Simulation summary

Ruddlesden-Popper Ba2SnO4 (space group I4/mmm) (-2.4% biaxial strain in the (001) plane) was studied in PBE0@PBE, where its theoretical lowest direct band-gap energy E_dir equals 5.260 eV.
Within PBE+D3(BJ), ilmenite-type NaBiO3 is found to have a theoretical lowest direct band-gap energy E_dir of 1.217 eV.
Within HSE06, In2AlPAs2 (space group No. 156) is found to have a theoretical lowest direct band-gap energy E_dir of 1.174 eV.
zinc-blende MgTe was studied in PBE+D3, where its theoretical lowest direct band-gap energy E_dir equals 2.553 eV. In the lab, MgTe (F-43m) shows a band gap of 3.6 eV.
ZnS (space group No. 156) was studied in GGA-PBEsol, where its theoretical lowest direct band-gap energy E_dir equals 2.106 eV. Experimentally, ZnS (sphalerite, F-43m) has a band gap of 3.6 eV.
BaCaZr2O6 (space group No. 123) was studied in r²SCAN, where its theoretical lowest direct band-gap energy E_dir equals 4.108 eV.
GaBP2 (space group No. 115) was studied in SCAN, where its theoretical lowest direct band-gap energy E_dir equals 1.035 eV.
Cd3ZnSe4 (space group No. 6) (+0.8% uniaxial strain along [100]) was studied in MS2, where its theoretical lowest direct band-gap energy E_dir equals 0.972 eV.
Within HSE06@PBE, Ga2AlN3 (space group I-4m2) (+3% shear strain between [100] and [001]) is found to have a theoretical lowest direct band-gap energy E_dir of 3.679 eV. When Ga2AlN3 (alloy, P63mc) is measured, the band gap is 4.09 eV (film, photoluminescence peak).
Within PBE0, InGaAlAs3 (space group No. 25) (+0.75% uniaxial strain along [001]) is found to have a theoretical lowest direct band-gap energy E_dir of 1.968 eV.
LiLaMo2O8 (space group No. 82) (at 4 GPa) was studied in GGA-PBE, where its theoretical lowest direct band-gap energy E_dir equals 3.400 eV.
Ba2H3NO6 (space group No. 189) (+1.2% biaxial strain in the (0001) plane) was studied in WC, where its theoretical lowest direct band-gap energy E_dir equals 2.534 eV.
Mg2ZnO3 (space group C2/m) (-3% biaxial strain in the (010) plane) was studied in HSE06@PBE, where its theoretical lowest direct band-gap energy E_dir equals 5.186 eV.
Within HSE06@PBE, Mg3CdO4 (space group No. 221) (at 3 GPa) is found to have a theoretical lowest direct band-gap energy E_dir of 4.942 eV.
cubic perovskite AgTaO3 (-3% biaxial strain in the (001) plane) was studied in GW (G₀W₀@PBE), where its theoretical lowest direct band-gap energy E_dir equals 3.539 eV.
Bi3SbTe6 (space group No. 160) was studied in HSE03, where its theoretical lowest direct band-gap energy E_dir equals 0.554 eV.
Within HSE03, cubic BaF2 (space group Fm-3m) is found to have a theoretical lowest direct band-gap energy E_dir of 8.662 eV. As measured, it has a smallest direct gap of 11.0 eV (fluorite, single crystal, Γ15-Γ1 interband transition, above exciton peak, reflection spectra).
CdZnO2 (space group No. 156) (on the lattice of MgZnO2) was studied in HSEsol, where its theoretical lowest direct band-gap energy E_dir equals 1.435 eV.
Within rev-vdW-DF2, Mg3GeO4 (space group Cm) (+3% biaxial strain in the (010) plane, other dimensions held) is found to have a theoretical lowest direct band-gap energy E_dir of 2.431 eV.
α-quartz SiO2 (-1.5% biaxial strain in the (0001) plane, other dimensions held) was studied in PBE+D3(BJ), where its theoretical lowest direct band-gap energy E_dir equals 6.189 eV. When unstrained SiO2 (P42/mnm) is measured, the optical gap is 8.75 eV (single crystal, 290 K, optical absorption threshold).
Within HSE06, AcN (space group P63mc) is found to have a theoretical lowest direct band-gap energy E_dir of 1.607 eV.
Sc3AlN4 (space group Cmmm) (+0.8% biaxial strain in the (001) plane) was studied in HSEsol, where its theoretical lowest direct band-gap energy E_dir equals 1.274 eV.
Within HSE06@PBE, RbKAs2F12 (space group No. 2) is found to have a theoretical lowest direct band-gap energy E_dir of 7.780 eV.
Within HSE06@PBE, InGa2Al2As5 (space group No. 8) (-2% biaxial strain in the (001) plane) is found to have a theoretical lowest direct band-gap energy E_dir of 1.597 eV.